Calculated properties

Within optB88-vdW, 2H-WS2 (P63/mmc) is found to have a cell volume per atom of 18.4 Å³/atom. Experiment gives it a volume of 17.68 Å³/atom (diffraction).
wurtzite AlN (P63mc) was studied in DFT (PBEsol), where its cell volume per atom equals 10.5 Å³/atom. In experiments on it, the volume is 10.43 Å³/atom (diffraction).
Within SevenNet-l3i5 (machine-learned potential), Hf<sub>4</sub>Sn<sub>2</sub>SiGeO<sub>16</sub> (P-4m2) is found to have a cell volume per atom of 12.4 Å³/atom.
Within DFT (r2SCAN), GaAlSb2 (P-4m2) is found to have a cell volume per atom of 29.2 Å³/atom.